Calculated properties

Measurements on Ge1 O3 Sr1 (cubic perovskite, Pm-3m) find a band gap of 2.7 eV. At the HSE06@PBE level, Ge1 O3 Sr1 [R32] shows a calculated band gap E_g of 2.78 eV.
According to LDA, C3 Ge2 Si5 [R3m] ((0001) in-plane biaxial strain of -0.5%) has a calculated band gap E_g of 0.00 eV.